Simulation summary

Formula & Space group & Case & Method & Remark & Result & expt. \\
\hline
scheelite-type WSrO$_4$ & - & temperature: 300 & Boltzmann equation in PET-MAD, on a structure that the potential relaxed and DFT didn't & - & wave-like tunneling fraction of κ$_L$ at 300 K from the Boltzmann transport equation with a machine learning potential 8.52 %; MLIP-BTE ratio of four-phonon to total scattering for heat-conducting modes at T = 300 K 7.7 %; phonon mean free path at which the normalized cumulative κ$_L$ reaches 0.5 (BTE with an MLFF, T = 300 K) 17.1 nm; 300 K lattice thermal conductivity (LTC) along a from the Peierls–Boltzmann equation using a machine-learned potential 3.20 W/mK; MLIP-based phonon thermal conductivity in the b direction at 300 K from Boltzmann transport theory 3.20 W/mK; κ$_L$,c(300 K) from MLIP + phonon BTE 2.71 W/mK & thermal conductivity 3.133 W/(m K) (in the basal plane, 303.15 K, laser flash diffusivity with DSC specific heat), thermal conductivity 2.948 W/(m K) (scheelite, along c) \\
rhombohedral ZrMgN$_2$ & #166 & (10$\bar{1}$4) facet & r²SCAN & - & E$_{surf}$ 1.27 J/m² & - \\
tetragonal Bi$_2$ZnNd & #129 & (001) facet & r²SCAN+rVV10 & - & E$_{surf}$ 0.51 J/m² & - \\
rhombohedral In$_2$Zn$_3$Te$_6$ & #146 & - & r²SCAN+U & - & bulk modulus K 34 GPa & - \\
monoclinic Cu$_3$LaSi$_2$ & #12 & - & r²SCAN & - & magnetic moment per atom 0.00 Bohr magnetons per atom & - \\
tetragonal NbZrSi & #139 & - & r²SCAN & - & E$_{form}$ -0.80 eV per atom & - \\
monoclinic Mo$_2$W$_2$V & #12 & (20$\bar{1}$) facet & r²SCAN & - & E$_{surf}$ 3.55 J/m² & - \\
trigonal TeSe$_2$ & #164 & - & r²SCAN+rVV10 & - & E$_{form}$ 0.00 eV per atom & - \\
orthorhombic MgCu$_2$SiSe$_4$ & #31 & - & AMSET without the carriers' screening of phonons (r²SCAN's bands fitted to HSE06's, with spin-orbit coupling) & - & electron mobility at 600 K (AMSET) 180 cm²/(V s); peak n-type thermoelectric power factor S²σ at 600 K from AMSET 5.8 μW/(cm K²); thermoelectric power from AMSET for 10¹⁹ electrons/cm³ at 600 K -181 uV/K; maximum n-type thermoelectric figure of merit at 600 K for an assumed κ$_L$ 0.29; AMSET electron mobility along the second-best axis at 600 K 187 cm²/(V s); electron POP scattering rate at 600 K (undoped crystal) 42.8 per ps & - \\
cubic Co$_3$Fe$_5$ & #229 & - & phonons alone in PBEsol, with the spins held in order, at 300 K & - & electronic mean free path ℓ (300 K, phonon scattering only) 54.2 nm; ρ$_{ph}$(300 K) 2.77 uOhm cm & - \\
orthorhombic GaMg$_2$PN$_4$ & #31 & - & r²SCAN & - & phononic thermal conductivity κ$_{ph}$ parallel to the crystallographic a axis at 300 K from the BTE at the r2SCAN level 46.79 W/mK; κ$_L$ along b at 300 K (r2SCAN, phonon BTE) 33.07 W/mK; phonon thermal conductivity along the c axis at 300 K from r2SCAN Boltzmann transport calculations 50.37 W/mK; Λ at κ$_{cum}$/κ$_L$ = 0.5 (r2SCAN phonon BTE, 300 K) 218.5 nm; directionally averaged lattice thermal conductivity κ$_l$ at 300 K for a monoisotopic composition (Peierls–Boltzmann equation, r2SCAN) 44.86 W/mK; relative weight of four-phonon processes in the scattering of heat-conducting phonons at 300 K (r2SCAN Boltzmann transport) 1.9 % & - \\
cubic spinel V$_2$MgO$_4$ & - & - & r²SCAN & - & calculated density 4.27 g/cc; signed distance to the hull of all other phases (positive above) -20 meV atom⁻¹; cohesive energy per atom 5.97 eV per atom & density 4.31 g/cm³ (magnesiocoulsonite, spinel, natural mineral) \\
monoclinic V$_2$CaO$_6$ & #12 & - & r²SCAN & with a line 72% as strong at 729 cm⁻¹ & dominant Raman peak position (700–1400 cm⁻¹ window) 1001 cm-1 & - \\
cubic ordered Mg$_{0.125}$Cd$_{0.875}$Te & #216 & - & r²SCAN+rVV10, without spin-orbit coupling, over all directions & - & electron effective mass 0.11 m_e & - \\
rhombohedral Bi$_2$AsSe & #166 & - & r²SCAN+rVV10 & - & E$_{form}$ -0.11 eV per atom & - \\
Ho3CoO6 & R-3 & - & r²SCAN & 4f moments left out & magnetic moment per atom 0.00 Bohr magnetons per atom & - \\
monoclinic GaPSe$_2$S$_2$ & #5 & gap: HSE06 & the Bethe-Salpeter equation (on r²SCAN's bands) & - & lowest singlet exciton binding energy from the Bethe–Salpeter equation 0.285 eV; E(first non-dark singlet) − E(S$_1$) 231 meV; exciton singlet–triplet splitting 231.9 meV & - \\
trigonal SnFe$_5$ & #164 & - & r²SCAN & - & largest site-resolved magnetic moment 2.87 Bohr magnetons; magnetization 1.93 T; magnitude of the spin polarization at the Fermi level 36 %; energy of the lowest non-ferromagnetic order relative to the ferromagnetic state 70 meV per magnetic atom & - \\
Cs2P2S6 & Immm & - & r²SCAN's bands fitted to HSE06's (with spin-orbit coupling) & - & HSE06+SOC band gap of the bands used 2.91 eV & - \\
tetragonal Ta$_2$S & #139 & - & vdW-DF3-opt2 & - & average volume per atom 18.6 A^3/atom & Ta2S (Pbcm): volume 17.35 Å³/atom (diffraction) \\
chalcopyrite AlAgTe$_2$ & - & temperature: 600, bands: hse06, carriers: electrons, doping: 19 & AMSET without the carriers' screening of phonons (r²SCAN's bands fitted to HSE06's, with spin-orbit coupling) & - & POP share of the total electron scattering rate at 600 K (pure crystal) 91 %; electron POP scattering rate at 600 K (undoped crystal) 41.6 per ps; thermoelectric power from AMSET for 10¹⁹ electrons/cm³ at 600 K -158 uV/K & - \\
thorium brannerite (Ti$_2$ThO$_6$) & - & - & r²SCAN & - & theoretical VBM–CBM gap 3.44 eV & - \\
Ba3O2Br & P21/m & (100) surface & r²SCAN & - & WF 2.74 eV & - \\
monoclinic Cu$_7$Ge$_3$ & #12 & (11$\bar{2}$) facet & r²SCAN & - & WF 4.67 eV & - \\
orthorhombic GaV$_3$N & #63 & - & GGA-PBEsol & - & average volume per atom 11.6 A^3/atom & - \\
Zr4AuIn3 & P4/mmm & spin-orbit: if heavy & the Boltzmann equation for a metal (r²SCAN, scaled by Ziman's formula, with PBEsol's spin-orbit correction) & - & phonon-limited resistivity at 77 K from the Ziman formula (r2SCAN, including any spin-orbit correction) 6.57 uOhm cm & - \\
RuB2 & Pmmn & - & r²SCAN & - & magnetic moment per atom 0.00 Bohr magnetons per atom & - \\
tetragonal TiCu$_4$S$_4$ & #121 & - & HSE & - & theoretical VBM–CBM gap 2.47 eV & - \\
Ba2B4Se13 & P21/c & - & Boltzmann equation in r²SCAN & - & off-diagonal share of the lattice thermal conductivity at 300 K from r2SCAN Boltzmann transport 30.08 %; r2SCAN anisotropy ratio (max/min) of the lattice thermal conductivity κ$_L$ at 300 K 1.97; average frequency-normalised phonon broadening at 300 K at the r2SCAN level 2.2 % & - \\
orthorhombic ZnSrF$_4$ & #36 & - & r²SCAN+rVV10 & - & calculated density 4.71 g/cc; signed distance to the hull of all other phases (positive above) 14 meV atom⁻¹; cohesive energy per atom 4.61 eV per atom & - \\
monoclinic FeBi$_3$O$_7$ & #4 & - & r²SCAN+U & - & calculated density 8.61 g/cc; signed distance to the hull of all other phases (positive above) 63 meV atom⁻¹ & - \\
trigonal Ge$_2$SiAs$_3$ & #164 & - & r²SCAN+rVV10 & - & magnetic moment per atom 0.00 Bohr magnetons per atom & - \\